[HSE06] corundum-type In2S3: volume = 22.1 Å³/atom [measured: volume 21.83 Å³/atom (diffraction)]
[r²SCAN] K2PbO2 (P-1): volume = 22.5 Å³/atom
[HSE06] Bi2TiO5 (Cmc21): volume = 16.0 Å³/atom
[optB86b-vdW] SbS2 (C2/m): volume = 23.5 Å³/atom
[r²SCAN] LaSc15Ta16O64 (C2): volume = 11.8 Å³/atom
[r²SCAN+rVV10] Ta2Te (P4/nmm): volume = 21.5 Å³/atom
[r²SCAN] Na2Bi (Immm): volume = 28.0 Å³/atom
[HSE06] Sc3AlO6 (R-3): volume = 10.9 Å³/atom